Calculated properties

a Pourbaix diagram (r²SCAN, with tabulated energies of ions and oxides) predicts that yttrium gallium garnet (Y3Ga5O12) (pH: 7) has an energy above the Pourbaix hull at pH = 7 and E = 1.23 V of 0.01 eV atom⁻¹, a fraction of atoms, not counting oxygen and hydrogen, that pass into solution or the gas phase at pH 7 and a potential of 1.23 V of 38 % and a V(O-containing solid products)/V(parent) at pH 7, E = 1.23 V of 0.6.
the study of a defect in HSE06 (with r²SCAN+rVV10's lattice and size correction) gives a Po-for-Bi substitution in tetragonal BiOCl (P4/nmm, No. 129) an acceptor transition level of the defect above the valence band maximum (HSE06) of 3.50 eV, a min(ET − EV, EC − ET) for the deepest defect level in HSE06 of 0.06 eV and a dopant donor level below the CBM (HSE06) of 0.06 eV.
PET-OMat gives FeSi17N24 (Pm, No. 6) (temperature: 1600) a spread in axial thermal expansivity (largest minus smallest) from 300 to 1600 K, by molecular dynamics with a foundation-model potential of 1.0 ppm/°C.
PBE0 gives orthorhombic Y2TiO5 (Pnma) a calculated E_gap of 6.0 eV.
r²SCAN+rVV10 predicts that barium samarium indium selenide (Ba2SmInSe5) (Cmc21, No. 36) has a ΔHf of -1.9 eV atom⁻¹.
the study of a defect (r²SCAN, against HSE06's band edges) predicts that a F-for-O substitution in barium strontium oxide (BaSr2O3) (P-3m1, No. 164) has a ΔHf of the defect at EF = E_VBM + Eg/2 in its most favorable growth limit of -1.23 eV.
r²SCAN+rVV10 gives the (11-1) surface of Ag3InI6 (C2) (remark: perhaps lowered by a distortion) a γ_surf of 0.2 J m⁻².
HSE06, as a correction to r²SCAN predicts that the (010) surface plane of beta-NaFeO2-type LiGaSe2 (atoms: as cut, against: ZnSe) has an ionisation energy calculated with HSE06 of 6.06 eV and a HSE06 electron affinity of 2.85 eV.
r2SCAN predicts that the Ba-In-Sn compound BaIn6Sn (P4/mmm, No. 123) has a magnetization M of 0.0 μB/atom.
r2SCAN predicts that Li2TiN2 (P-3m1) has a calculated E_gap of 1.2 eV.
RPBE gives the (010) surface plane of calcium gold nitride (Ca2AuN) (Cmcm, No. 63) a RPBE adsorption energy of N of 1.61 eV.
r2SCAN predicts that bismuth tin selenide (Bi2SnSe4) (R-3m, No. 166) has a ρ of 6.87 g/cc, an E_hull (compound itself excluded from the hull) of 12 meV/atom and a cohesive energy (E_coh) of 2.99 eV atom⁻¹.